DFT results

CdO6Sb2 (space group P-31c) | HSE06 | theoretical VBM–CBM gap: 1.81 eV [expt.: CdO6Sb2 (P-31m): optical gap = 3.48 eV (at an unstated temperature, from a diffuse-reflectance Tauc plot, on a powder)]
CdI2 (space group R-3m) | HSE06 | theoretical VBM–CBM gap: 3.23 eV [expt.: CdI2 (phase not stated): band gap = 3.48 eV]
SrCrO4 (space group I41/amd) | r²SCAN+rVV10 | theoretical VBM–CBM gap: 2.73 eV [expt.: SrCrO4 (P21/c): band gap = 2.44 eV (powder, UV-visible diffuse reflectance)]
ScSiU (space group P4/nmm) | r²SCAN | theoretical VBM–CBM gap: 0.00 eV
AlCuSe4Si (space group I-4) | DD-r²SCANH with spin-orbit coupling | theoretical VBM–CBM gap: 2.59 eV
BaLu2Se4 (space group Pnma) | r²SCAN+rVV10 | theoretical VBM–CBM gap: 1.62 eV
PtSe4Tl2 (space group I4/m) | HSE06 | theoretical VBM–CBM gap: 0.45 eV
BaGaSiH (space group P3m1) | HSE06 | theoretical VBM–CBM gap: 0.98 eV
HgTe2Zr (space group P-3m1) | r²SCAN+rVV10 | theoretical VBM–CBM gap: 0.00 eV
H2N2Th (space group Pnma) | HSE06 | theoretical VBM–CBM gap: 3.77 eV
NaO2Y (space group C2/m) | HSE06 | theoretical VBM–CBM gap: 5.96 eV
STa5Ti (space group P4/nmm) | r²SCAN+rVV10 | theoretical VBM–CBM gap: 0.00 eV
Sr6YSc(BO3)6 (space group R-3) | HSE06 | theoretical VBM–CBM gap: 6.55 eV
HfO8PbSi2 (space group Pmma) | DD-r²SCANH with spin-orbit coupling | theoretical VBM–CBM gap: 4.08 eV
Rh3STe (space group R3) | r²SCAN | theoretical VBM–CBM gap: 0.00 eV
NaTl2YCl6 (space group I4/m) | HSE06 | theoretical VBM–CBM gap: 5.01 eV